* Ag2S (space group Pn-3m, no. 224): DFT (PBEsol) Poisson's ratio (Voigt–Reuss–Hill average) 0.495, polycrystalline longitudinal elastic wave velocity vl 3.199 km/s, transverse wave speed cT in a polycrystalline solid 0.328 km/s, θD from elastic constants 38.10 K [observed: Ag2S (α, monoclinic, P21/c): Debye temperature 70 K]
* Sr2CaMoO6 (space group Fm-3m, no. 225): DFT (LDA) Poisson's ratio (Voigt–Reuss–Hill average) 0.322, polycrystalline longitudinal elastic wave velocity vl 6.612 km/s, transverse wave speed cT in a polycrystalline solid 3.385 km/s, θD from elastic constants 474.6 K
* fluorite HfO2: AM05 Poisson's ratio (Voigt–Reuss–Hill average) 0.305, polycrystalline longitudinal elastic wave velocity vl 6.178 km/s, transverse wave speed cT in a polycrystalline solid 3.274 km/s, θD from elastic constants 495.5 K [observed: HfO2 (P21/c): Debye temperature 484 K (polycrystal, from elastic constants, from sonic-resonance elastic moduli); HfO2 (phase not stated): Poisson's ratio 0.25 (bulk value)]
* Cs2IBr (space group Fm-3m, no. 225): DFT (PBEsol) Poisson's ratio (Voigt–Reuss–Hill average) 0.287, polycrystalline longitudinal elastic wave velocity vl 2.236 km/s, transverse wave speed cT in a polycrystalline solid 1.221 km/s, θD from elastic constants 116.2 K
* Ge: DFT (LDA) Poisson's ratio (Voigt–Reuss–Hill average) 0.198, HV (empirical estimate) 8.311 GPa, polycrystalline longitudinal elastic wave velocity vl 5.145 km/s, transverse wave speed cT in a polycrystalline solid 3.158 km/s, θD from elastic constants 371.2 K [observed: Poisson's ratio 0.273 (300 K), microindentation hardness 7.644 GPa, longitudinal speed of sound 5400 m/s, transverse speed of sound 3.1 km/s (293 K), Debye temperature 370 K (diamond)]
* Cu2O (space group Pn-3m): revPBE Poisson's ratio (Voigt–Reuss–Hill average) 0.480, polycrystalline longitudinal elastic wave velocity vl 4.252 km/s, transverse wave speed cT in a polycrystalline solid 0.837 km/s, θD from elastic constants 119.0 K [observed: Poisson's ratio 0.453 (Cu2O type, 293 K, Hill average from single-crystal elastic constants, ultrasonic pulse), longitudinal speed of sound 4.5 km/s (single crystal), Debye temperature 188 K]
* rock-salt YBi (space group Fm-3m): PW91 Poisson's ratio (Voigt–Reuss–Hill average) 0.259, polycrystalline longitudinal elastic wave velocity vl 3.520 km/s, transverse wave speed cT in a polycrystalline solid 2.007 km/s, θD from elastic constants 209.9 K
* Ca2TiMnO6 (space group Fm-3m): DFT (PBEsol) (remark: not the ground state) Poisson's ratio (Voigt–Reuss–Hill average) 0.260, polycrystalline longitudinal elastic wave velocity vl 8.943 km/s, transverse wave speed cT in a polycrystalline solid 5.090 km/s, θD from elastic constants 763.2 K
* Sr2GaVO6 (space group Fm-3m): DFT (PBEsol) Poisson's ratio (Voigt–Reuss–Hill average) 0.259, polycrystalline longitudinal elastic wave velocity vl 7.400 km/s, transverse wave speed cT in a polycrystalline solid 4.220 km/s, θD from elastic constants 621.5 K
* GaP: DFT (r2SCAN) Poisson's ratio (Voigt–Reuss–Hill average) 0.233, HV (empirical estimate) 8.670 GPa, polycrystalline longitudinal elastic wave velocity vl 6.319 km/s, transverse wave speed cT in a polycrystalline solid 3.726 km/s, θD from elastic constants 451.2 K [observed: Poisson's ratio 0.307 (zincblende), Vickers hardness 940 kgf/mm² (sphalerite, 50 g load, square pyramid), longitudinal speed of sound 6.33 km/s, transverse speed of sound 3.75 km/s, Debye temperature 446 K (sphalerite)]
* KLaTi2O6 (space group Fm-3m): LDA+U Poisson's ratio (Voigt–Reuss–Hill average) 0.257, polycrystalline longitudinal elastic wave velocity vl 8.295 km/s, transverse wave speed cT in a polycrystalline solid 4.747 km/s, θD from elastic constants 696.4 K
* TlPbI3 (space group Pm-3m, no. 221), on the lattice of CsPbI3: DFT (PBE) Poisson's ratio (Voigt–Reuss–Hill average) 0.333, polycrystalline longitudinal elastic wave velocity vl 1.996 km/s, transverse wave speed cT in a polycrystalline solid 0.999 km/s, θD from elastic constants 89.01 K